Calculated properties

wurtzite cadmium sulfide / GW (G0W0 from PBE) / calculated band gap 2.04 eV; vs lab value: band gap = 2.42 eV
rhombohedral ZrSc2SrO6 (space group No. 155) / PBEsol (remark: without LO-TO splitting) / top optical phonon 725 cm-1
Mo2Se3Te (space group P3m1) / PBE+D3(BJ) / mean electron mass 0.52 m_e
tetragonal ordered W0.5Mo0.5O3 (space group No. 99), -0.75% (001) biaxial strain / PBE / lattice constant a 5.291 Å / density 5.424 g/cm³ / mean distance to the nearest neighbour 1.814 Å / longest distance from O to its first shell of neighbours 1.904 Å
Fe4As (space group P-43m) / PET-OMat-S (machine-learned potential) / lowest optical phonon at the zone centre (negative if imaginary) -91.27 cm⁻¹
tetragonal Th2AsO2I (space group No. 99) / PBEsol / lowest optical phonon at the zone centre (negative if imaginary) 69.69 cm⁻¹
rhombohedral InScY2N4 (space group No. 166) / PBEsol (remark: without LO-TO splitting) / top optical phonon 578 cm-1
Cu2Pt (space group R32) / WC / density of states within about 0.2 eV of the Fermi level 0.518 states/eV per atom